DFT results

DFT (PBEsol) gives BiRuCe<sub>2</sub>O<sub>6</sub> (space group P4/mmm) (remark: doubtful) a volume of 14 Å³ per atom.
WC gives Sn<sub>2</sub>Cu<sub>3</sub>Ag<sub>3</sub> (space group Pm) (remark: doubtful: it includes the strain energy of another functional's geometry) an energy of formation of 0.0 eV per atom.
PET-OMAD-S (machine-learned potential) gives Zn<sub>5</sub>SSe<sub>3</sub>Te (space group Imm2) (+1.6% isotropic strain within the (001) plane) a volume of 23 Å³ per atom.
DFT (PBE) predicts that Ni3Fe (space group C2/m) (-0.5% biaxial strain in the (001) plane) has a density of states within about 0.2 eV of the Fermi level of 1.208 states/eV per atom, a mean Fermi velocity of 2.530 10⁵ m/s, a spin polarisation near the Fermi level of -73.25 %, a largest spin moment on one atom of 2.712 μB, an energy relative to the unstrained cell of 0.547 meV/atom and a mean in-plane stress, positive in tension of -1.488 GPa. In the lab, unstrained Ni3Fe (Pm-3m) shows an ordered moment of 2.75 μB (for Fe, neutron diffraction).
DFT (PBE) predicts that Zr3Ti3CrN7 (space group Cm) has a mean distance from the Cr site to its 6 nearest neighbours of 2.177 Å.
DFT (PBE) gives WHfO<sub>4</sub> (space group Pmn2<sub>1</sub>) (+2.4% (001) biaxial strain, out-of-plane dimension fixed) (remark: doubtful) an energy relative to the unstrained cell of 20.89 meV/atom.
r2SCAN meta-GGA predicts that Co<sub>4</sub>Mn<sub>4</sub>CN (space group P4/mmm) has a density of states at the Fermi level of 0.342 states/eV per atom, a spin polarisation near the Fermi level of -24.93 % and a largest spin moment on one atom of 3.050 μB.
PBE+D3 gives wurtzite CdTe (space group P63mc) a bulk modulus of 40 GPa. As measured, CdTe (F-43m) has a bulk modulus of 42.4 GPa.
DFT (PBEsol) gives Cu6Ir3Pt (space group P-6m2) (at 8 GPa) a lattice constant a of 2.625 Å, a lattice constant c of 20.97 Å, a density of 15.31 g/cm³, a mean distance to the nearest neighbour of 2.533 Å, a shortest distance from Cu to its first shell of neighbours of 2.480 Å and a longest distance from Cu to its first shell of neighbours of 2.625 Å.
DFT (PBE) gives ordered In<sub>0.75</sub>Al<sub>0.25</sub>Sb (space group Pm) (uniaxial [100] strain of +1%) a longest distance from Al to its first shell of neighbours of 2.762 Å and a mean transverse strain of -0.252 %.
r2SCAN meta-GGA gives a two-dimensional structure of Sn<sub>2</sub>MgO<sub>3</sub> (uniaxial strain of +2% parallel to the shortest primitive vector) an ionization potential of 5.1 eV.
DFT (PBE) predicts that TiVGe2 (space group Pmm2) has a density of states within about 0.2 eV of the Fermi level of 0.670 states/eV per atom and a mean Fermi velocity of 3.906 10⁵ m/s.